{"compound": "In2TeS", "space_group": "R-3m", "system": "at 1 GPa", "method": "WC", "density of states within about 0.2 eV of the Fermi level [states/eV per atom]": 0.461, "mean Fermi velocity [10⁵ m/s]": 7.639}
{"compound": "YGaN2", "space_group": "R-3m", "method": "GGA-PBEsol", "bulk modulus [GPa]": 186}
{"compound": "Ca2ZrTiO6", "space_group": "P4mm", "method": "GGA-PBEsol", "volume [Å³ per atom]": 12.8}
{"compound": "Al5GaAs6", "space_group": "P31m", "method": "GFN1-xTB (tight binding)", "bulk modulus [GPa]": 65}
{"compound": "brookite (titania)", "system": "(010) biaxial strain, ε = +1.6%", "method": "GLLB-SC", "theoretical band gap [eV]": 4.38, "experiment": "unstrained TiO2 (brookite, Pbca): band gap = 3.2 eV"}
{"compound": "GaAl2AsSb2", "space_group": "Imm2", "system": "at 6 gigapascals", "method": "r²SCAN", "theoretical smallest direct gap [eV]": 1.172}
{"compound": "Ni3Cu3Sn2", "space_group": "Pmm2", "system": "(001) biaxial strain, ε = +0.5%", "method": "GGA-PBE", "remark": "doubtful", "strain normal to the (001) plane [%]": -0.646}
{"compound": "ZrTa2C3", "space_group": "P-3m1", "system": "uniaxial strain ε = +2.4% along [0001]", "method": "GGA-PBEsol", "density of states within about 0.2 eV of the Fermi level [states/eV per atom]": 0.293, "energy relative to the unstrained cell [meV/atom]": 9.054, "uniaxial stress, positive in tension [GPa]": 10.61}
{"compound": "Fe3CoPt3Ni5", "space_group": "Pmm2", "method": "r²SCAN", "net moment [μB per atom]": 1.39}
{"compound": "arsenic (As)", "system": "nanosheet", "method": "LDA", "electron affinity [eV]": 3.73}
{"compound": "Mo4AlS8", "space_group": "F-43m", "system": "(001) biaxial strain, ε = +1.5%", "method": "GGA-PBEsol", "remark": "doubtful: the average over energy may be far from the value at the Fermi level itself, and can even change the other way", "density of states within about 0.4 eV of the Fermi level [states/eV per atom]": 0.368, "spin polarisation near the Fermi level [%]": -13.26}
{"compound": "FeCo2Pd2", "space_group": "I4/mmm", "method": "RPBE", "density of states within about 0.2 eV of the Fermi level [states/eV per atom]": 0.826, "spin polarisation near the Fermi level [%]": -68.76, "largest spin moment on one atom [μB]": 2.772}
{"compound": "Hf2ZrTiO8", "space_group": "P-42m", "system": "(001) biaxial strain, ε = +1.5%", "method": "HSE", "theoretical smallest direct gap [eV]": 5.183}
{"compound": "MgAgAs-type ScAuSn", "method": "rev-vdW-DF2", "bulk modulus [GPa]": 92}
{"compound": "epsilon-ZrH2", "space_group": "I4/mmm", "method": "PW91", "density of states within about 0.2 eV of the Fermi level [states/eV per atom]": 0.221}
{"compound": "SrPd2As2", "space_group": "P4/nmm", "method": "GGA-PBEsol", "density of states within about 0.2 eV of the Fermi level [states/eV per atom]": 0.487}
{"compound": "HfNb2N3", "space_group": "I4/mmm", "method": "r²SCAN", "energy of formation [eV per atom]": -1.48}
{"compound": "YSc2InN4", "space_group": "Cm", "method": "revTPSS", "theoretical band gap [eV]": 0.74}
{"compound": "MgZn2O3", "space_group": "Cmc21", "system": "+2% biaxial (010) strain at constant perpendicular cell length", "method": "GGA-PBE", "mean distance to the nearest neighbour [Å]": 2.019, "shortest distance from O to its first shell of neighbours [Å]": 2.009, "longest distance from O to its first shell of neighbours [Å]": 2.044}
{"compound": "Nb2C", "space_group": "P-3m1", "system": "-1.5% uniaxial strain along [11-20]", "method": "GGA-PBE", "volume [Å³ per atom]": 14.0}
{"compound": "Sr2FeVO6", "space_group": "P4/mmm", "system": "at 16 gigapascals", "method": "r²SCAN", "density of states within about 0.2 eV of the Fermi level [states/eV per atom]": 0.208, "spin polarisation near the Fermi level [%]": -28.40, "largest spin moment on one atom [μB]": 3.088}
{"compound": "PbCdSeTe", "space_group": "R3m", "method": "GGA-PBEsol", "volume [Å³ per atom]": 27.6}
{"compound": "YAlN2", "space_group": "P-3m1", "method": "PET-OMat-S (machine-learned potential)", "volume [Å³ per atom]": 11.6}
{"compound": "ordered Ga0.25Al0.75N", "space_group": "P-4m2", "system": "at 15 gigapascals", "method": "r²SCAN", "theoretical band gap [eV]": 3.84, "experiment": "Ga0.25Al0.75N (alloy, wurtzite, P63mc): band gap = 5.25 eV (film, 300 K, deep-UV photoluminescence)"}
{"compound": "Pb2BiTaO6", "space_group": "P4/mmm", "method": "HSE", "theoretical band gap [eV]": 0.00}
{"compound": "γ′-trinickel aluminide", "space_group": "Pm-3m", "method": "GGA-PBE", "net moment [μB per atom]": 0.17, "experiment": "net moment = 0.0563 μB/atom (at a low temperature)"}
{"compound": "Cs2Cu2TiSe4", "space_group": "P42/mcm", "system": "-3% biaxial strain in the (001) plane", "method": "PET-MAD-S 1.6 (machine-learned potential)", "volume [Å³ per atom]": 26.6, "experiment": "unstrained Cs2Cu2TiSe4 (P42/mcm): volume = 27.08 Å³/atom (153 K, diffraction)"}
{"compound": "Cd2ZnCl6", "system": "nanosheet, +3.6% equibiaxial in-plane strain", "method": "WC", "energy relative to the unstrained cell [meV/atom]": 14.51, "mean in-plane stress, positive in tension [N/m]": 1.518}
{"compound": "TaC", "space_group": "P63/mmc", "method": "PET-OMAD-S (machine-learned potential)", "energy of formation [eV per atom]": -0.47, "experiment": "TaC (Fm-3m): formation enthalpy = -34.3 kcal/mol, or -0.744 eV/atom (298 K)"}
{"compound": "NaNbN2", "space_group": "R-3m", "system": "-1% uniaxial strain along [1-100]", "method": "r²SCAN", "volume [Å³ per atom]": 11.8}
{"compound": "SiO2", "space_group": "Ima2", "system": "-1.2% biaxial strain in the (001) plane", "method": "Tersoff (force field)", "energy relative to the unstrained cell [meV/atom]": 2.151, "mean in-plane stress, positive in tension [GPa]": -1.531}
{"compound": "Sr2HfNbO6", "space_group": "P4/mmm", "method": "r2SCAN+rVV10", "volume [Å³ per atom]": 13.5}